Task: estimate the HSE06+D3 result for Hf1 Pd1 S6 Zr1 (space group P1, no. 1) (+2% biaxial strain in the (010) plane).
Answer: computed electronic band gap 1.45 eV

Task: estimate the PET-OMat-S (machine-learned potential) result for Nb2 Ni1 Ta8 (space group C2/m, no. 12).
Answer: mean atomic volume 17.6 Å^3/atom

Q: What does PBEsol give for Ag1 Cl6 Rb2 Rh1 (space group Fm-3m, no. 225)?
A: The E_f is -1.21 eV/atom.

Task: estimate the r²SCAN result for Ge1 Mn1 Rh1 Zr1 (space group F-43m, no. 216).
Answer: mean atomic volume 14.6 Å^3/atom

Q: What does PBEsol give for CoCu (space group Pm-3m)?
A: The maximum atom-resolved spin moment is 1.428 μ_B.

Q: What does mTASK give for tetragonal BiOBr (space group P4/nmm)?
A: The computed electronic band gap is 3.63 eV.
Experiment gives it a band gap of 2.8 eV (matlockite (PbFCl type), approximate).

Task: estimate the mBJ result for As1 Bi1 Co2 S2 (space group P21, no. 4).
Answer: directionally averaged hole effective mass (harmonic mean) 0.425 m0

Task: estimate the HLE16 result for ordered In0.5Sc0.5N (space group P-3m1, no. 164).
Answer: average electronic part of the relative permittivity 6.710 and zero-frequency electronic refractive index (directional average) 2.590

Q: What does TPSS give for Ge2 O6 Sn1 (space group P-31m, no. 162)?
A: The electron effective mass is 0.18 m0.

Q: What does SevenNet-0 (machine-learned potential) give for Rb2NbVS4 (space group P-6m2)?
A: The elastic constant C44 is 29.75 GPa, the νH is 0.263, the polycrystalline longitudinal elastic wave velocity vl is 4.939 km s⁻¹, the polycrystalline shear wave velocity is 2.802 km s⁻¹ and the ΘD (elastic) is 335.2 K.

Task: estimate the PET-OMAD-S (machine-learned potential) result for Ag1 Ge1 Li1 Te4 Zn1 (space group I-4, no. 82).
Answer: E_f -0.27 eV/atom

Q: What does r²SCAN give for Cd5 Pd4 (space group C2/m, no. 12)?
A: The mean atomic volume is 17.5 Å^3/atom.

Task: estimate the HSE06+D3(BJ) result for O4 Ru1 (space group C2/c, no. 15) (+1.5% uniaxial strain along [100], other dimensions held).
Answer: strong-absorption edge at α = 10 × 10⁴ cm⁻¹ 3.694 eV, 589 nm reflectivity 17.91 %, n at 589 nm 2.467, Im(ñ) at 589 nm 0.000, n at 193 nm 2.823 and Im(ñ) at 193 nm 1.320

Task: estimate the LAK result for Ga2 In1 Sb5 Y2 (space group I4mm, no. 107) (remark: doubtful).
Answer: density of states N(E) averaged over approximately EF ± 0.2 eV 0.393 states/eV per atom

Q: What does r²SCAN give for Ca3 Cu1 Pt1 (space group P21/m, no. 11)?
A: The Pt-site bond length averaged over the 8 nearest neighbours is 3.053 Å.

Task: estimate the PBEsol result for Fe7 Ni3 Pd1 Rh3 (space group P4mm, no. 99).
Answer: mean atomic volume 11.9 Å^3/atom

Task: estimate the HSE06 result for Fe1 Ni1 Ti1 Zn1 (space group F-43m, no. 216) (on the lattice of TiFeNiAl) (remark: doubtful).
Answer: net magnetic moment μ 0.00 μ_B/atom

Q: What does r²SCAN give for Ba1 O12 Sc2 Te4 (space group P-1, no. 2) (-1.2% uniaxial strain along [100])?
A: The mean atomic volume is 16.9 Å^3/atom.

Task: estimate the PBEsol result for Ag3 Mn1 (space group Pm-3m, no. 221) (remark: not the ground state).
Answer: lowest Γ-point phonon frequency excluding acoustic modes (imaginary reported as negative) 107.2 1/cm

Task: estimate the EAM (force field) result for Pt3Cu4 (space group R3m) (+3% biaxial strain in the (10-10) plane).
Answer: mean atomic volume 13.4 Å^3/atom

Q: What does PBEsol give for Co1 Ni6 Pd5 (space group Pmm2, no. 25)?
A: The mean atomic volume is 12.3 Å^3/atom.

Task: estimate the MS-B86bl result for NaInO2 (space group R-3m).
Answer: computed electronic band gap 2.25 eV
Measurements on it find a band gap of 3.9 eV (rhombohedral delafossite, powder, diffuse reflectance spectroscopy).

Task: estimate the HSE06 result for Zr2Au4Mg3 (space group C2/m) (on the lattice of Zr2Au4Zn3).
Answer: density of states N(E) averaged over approximately EF ± 0.2 eV 0.437 states/eV per atom

Task: estimate the vdW-DF-cx result for InB3P4 (space group P3m1).
Answer: computed electronic band gap 0.00 eV

Task: estimate the M05-2X result for Pb3 S1 Sn3 Te5 (space group Cm, no. 8) (remark: doubtful).
Answer: computed minimum direct band gap 2.261 eV

Task: estimate the HSE06+D3(BJ) result for Nb3 Se10 V1 (space group Pm, no. 6).
Answer: computed minimum direct band gap 0.357 eV

Task: estimate the TASK result for Li2CuSbS4 (space group Pc) (+2% biaxial strain in the (001) plane, other dimensions held).
Answer: computed minimum direct band gap 1.443 eV

Q: What does r2SCAN+D3(BJ) give for Ca1 Cu1 O2 (space group P21/m, no. 11) (at 4 GPa)?
A: The density of states N(E) averaged over approximately EF ± 0.2 eV is 0.229 states/eV per atom.

Task: estimate the r²SCAN result for Co3 Ir3 Ta1 W1 (space group Amm2, no. 38) (at 20 GPa).
Answer: computed electronic band gap 0.00 eV

Task: estimate the vdW-DF result for TiCo (space group Pm-3m) (-1.2% uniaxial strain along [111]).
Answer: mean atomic volume 13.6 Å^3/atom

Task: estimate the r2SCAN+rVV10 result for C4H8N10O8 (space group P-1, no. 2) (at 6 GPa).
Answer: directionally averaged hole effective mass (harmonic mean) 2.960 m0

Task: estimate the r²SCAN result for face-centered cubic Ru (+1% biaxial strain in the (111) plane, other dimensions held).
Answer: density of states N(E) averaged over approximately EF ± 0.2 eV 1.067 states/eV per atom, ⟨vF⟩ 6.919 10⁵ m/s, energy relative to the unstrained structure 6.756 meV/atom and half-trace of the in-plane stress tensor (compression negative) 7.736 GPa